DFT results

| crystal | symmetry | case | lab value | method | remark | result |
|---|---|---|---|---|---|---|
| Mg2GeSiO6 | R3 | neutral Si-on-Ge antisite, 40-atom cell | - | DFT-PBE | - | calculated widest gap near the Fermi level 4.484 eV; calculated gap between filled and empty levels 4.484 eV |
| 3C-carborundum | #216 | arsenic at the carbon position (AsC), substituted fraction x = 1/27 | undoped SiC (3C, F-43m): band gap = 2.36 eV (approximate) | HSE03 | - | calculated widest gap near the Fermi level 1.716 eV; calculated gap between filled and empty levels 0.000 eV |
| GeSb2SeTe3 | - | neutral missing germanium atom (VGe) in a sheet, 28-atom supercell | - | DFT (r2SCAN) | doubtful: the moment doesn't fit the electron count, so bands are partly filled on this k-mesh | calculated widest gap near the Fermi level 0.468 eV; calculated gap between filled and empty levels 0.000 eV |
| monoclinic HfO2 | P21/c | - | band gap = 6.0 eV (monoclinic, approximate) | DFT-PBEsol | - | calculated widest gap near the Fermi level 3.837 eV; calculated gap between filled and empty levels 3.837 eV |
| AlGa2As3 | #44 | neutral antisite arsenic on the gallium sublattice (AsGa), 30-atom supercell | - | HSE06@PBE | - | calculated widest gap near the Fermi level 0.727 eV; calculated gap between filled and empty levels 0.727 eV |
| β-ruthenium tetraphosphide | - | - | band gap = 0.64 eV (h, triclinic, powder, 400 to 550 K, thermal gap, twice the resistivity activation energy, resistivity vs temperature) | DFT-PBEsol | - | calculated widest gap near the Fermi level 1.065 eV; calculated gap between filled and empty levels 1.065 eV |
| W4SSe7 | #156 | - | - | HSE06@PBE | - | calculated widest gap near the Fermi level 1.193 eV; calculated gap between filled and empty levels 1.193 eV |
| HfTiO4 (hafnium titanate) | #4 | neutral missing oxygen atom (VO) (site 1 of 4), 24-atom supercell | HfTiO4 (orthorhombic, Pbcn): optical gap = 3.42 eV (nanostructure, nanocrystalline sputtered film, allowed indirect transition, optical transmission) | DFT-PBEsol | - | calculated widest gap near the Fermi level 2.307 eV; calculated gap between filled and empty levels 0.276 eV |
| SrCd2As2 | P-3m1 | Ba substituting for Sr, 1 in 6 | - | PBE0@PBE | - | calculated widest gap near the Fermi level 1.396 eV; calculated gap between filled and empty levels 1.396 eV |
| WSSe | - | neutral missing selenium atom (VSe) in a sheet, 36-atom supercell | - | DFT-PBEsol | - | calculated widest gap near the Fermi level 1.284 eV; calculated gap between filled and empty levels 1.284 eV |
| MgO (magnesium monoxide) | - | - | band gap = 7.5 eV (rocksalt, approximate value) | DFT (r2SCAN) | - | calculated widest gap near the Fermi level 5.730 eV; calculated gap between filled and empty levels 5.730 eV |
| GeBi2Te4 | #160 | arsenic at the tellurium position (AsTe) (next to 6 Bi), 25% As substitution | undoped GeBi2Te4 (R-3m): band gap = 0.2 eV (0 K) | rVV10 | - | calculated widest gap near the Fermi level 0.331 eV; calculated gap between filled and empty levels 0.000 eV |
| HCu2PO5 | #58 | - | band gap = 3.43 eV (powder, diffuse reflectance) | RPBE | doubtful: the cell isn't fully relaxed | calculated widest gap near the Fermi level 2.929 eV; calculated gap between filled and empty levels 0.000 eV |
| Al4P3As | #38 | neutral copper interstitial (Cu(i)), 32-atom supercell | - | DFT (r2SCAN) | - | calculated widest gap near the Fermi level 1.554 eV; calculated gap between filled and empty levels 0.000 eV |
| Sn3Cd2O8 | #12 | neutral antisite cadmium on the tin sublattice (CdSn) (site 2 of 2), 26-atom supercell | - | DFT (LDA) | - | calculated widest gap near the Fermi level 0.645 eV; calculated gap between filled and empty levels 0.000 eV |
| 3R-silver indium oxide | - | - | band gap = 1.92 eV (α, delafossite) | PW91 | - | calculated widest gap near the Fermi level 0.209 eV; calculated gap between filled and empty levels 0.209 eV |
| AuAgO | #67 | nickel at the gold position (NiAu), substituted fraction x = 1/8 | - | B3LYP | doubtful: the step to a band edge, which was taken from another method's bands, may not hold here | calculated widest gap near the Fermi level 2.318 eV; calculated gap between filled and empty levels 2.318 eV |
| Mg3Zn5O8 | Amm2 | - | - | DFT-PBE | - | calculated widest gap near the Fermi level 1.502 eV; calculated gap between filled and empty levels 1.502 eV |
| GaAlSb2 | Pm | - | - | DFT (LDA) | - | calculated widest gap near the Fermi level 0.526 eV; calculated gap between filled and empty levels 0.526 eV |
| Al2GaInO6 | #8 | - | - | HSE06@PBE | - | calculated widest gap near the Fermi level 4.278 eV; calculated gap between filled and empty levels 4.278 eV |
| YLa3O6 | #156 | neutral missing oxygen atom (VO) (site 4 of 6), 30-atom supercell | - | HSE06@PBE | - | calculated widest gap near the Fermi level 3.781 eV; calculated gap between filled and empty levels 1.371 eV |
| PbLi4Se2I2 | #123 | antimony at the selenium position (SbSe), 25% Sb substitution | - | HSE06+D3(BJ) | doubtful | calculated widest gap near the Fermi level 0.993 eV |
| Al5P2As3 | R3m | neutral As vacancy (site 3 of 3), 40-atom cell | - | DFT-PBEsol | doubtful: the moment doesn't fit the electron count, so bands are partly filled on this k-mesh | calculated widest gap near the Fermi level 0.291 eV; calculated gap between filled and empty levels 0.000 eV |
| PtCdF6 | #148 | neutral antisite cadmium on the platinum sublattice (CdPt), 32-atom supercell | - | DFT-PBE | doubtful | calculated widest gap near the Fermi level 2.114 eV |
| zinc orthosilicate-II | - | neutral missing silicon atom (VSi), 28-atom supercell | undoped Zn2SiO4 (willemite, R-3): band gap = 5.4 eV | HSE06@PBE | doubtful | calculated widest gap near the Fermi level 1.986 eV |
| AlGa5P3As3 | #1 | - | - | DFT-PBEsol | - | calculated widest gap near the Fermi level 1.036 eV; calculated gap between filled and empty levels 1.036 eV |
| Ge4S2SeTe | Pm | - | - | optB86b-vdW | - | calculated widest gap near the Fermi level 0.819 eV; calculated gap between filled and empty levels 0.819 eV |
| BiTeCl (bismuth tellurium chloride) | #186 | neutral native chlorine interstitial (Cl(i)), biaxial ε∥ = +1.6%, (0001) plane in the ordered lattice's basis, cell size 24 atoms | BiTeCl (P63mc): band gap = 0.77 eV (an absorption edge that doping may raise slightly, at 5 K, by infrared transmission, on thin flakes) | hybrid DFT (HSE06) | doubtful | calculated widest gap near the Fermi level 0.894 eV; net spin moment of the cell 0.500 μB; largest spin moment on one atom 0.081 μB |
| Ga2AlP2As | I-4m2 | Zn substituting for Ga, 1 in 10 | - | DFT-PBEsol | - | calculated widest gap near the Fermi level 1.229 eV; calculated gap between filled and empty levels 0.000 eV |
| ReNCl4 (rhenium nitride tetrachloride) | #79 | neutral missing rhenium atom (VRe), 24-atom supercell | - | HSE06@PBE | doubtful | calculated widest gap near the Fermi level 1.075 eV |
| zinc-blende SiGe | F-43m | neutral Si-on-Ge antisite, 32-atom cell | Si0.5Ge0.5 (alloy, amorphous): optical gap = 1.43 eV (film, hydrogenated a-Si,Ge:H, about 50 at.% Ge, magnetron sputtered, Tauc plot) | DFT-PBE | - | calculated widest gap near the Fermi level 0.591 eV; calculated gap between filled and empty levels 0.591 eV |
| PbO (plumbous oxide) | - | neutral missing lead atom (VPb) in a sheet, 36-atom supercell | - | DFT (r2SCAN) | - | calculated widest gap near the Fermi level 2.774 eV; calculated gap between filled and empty levels 0.000 eV |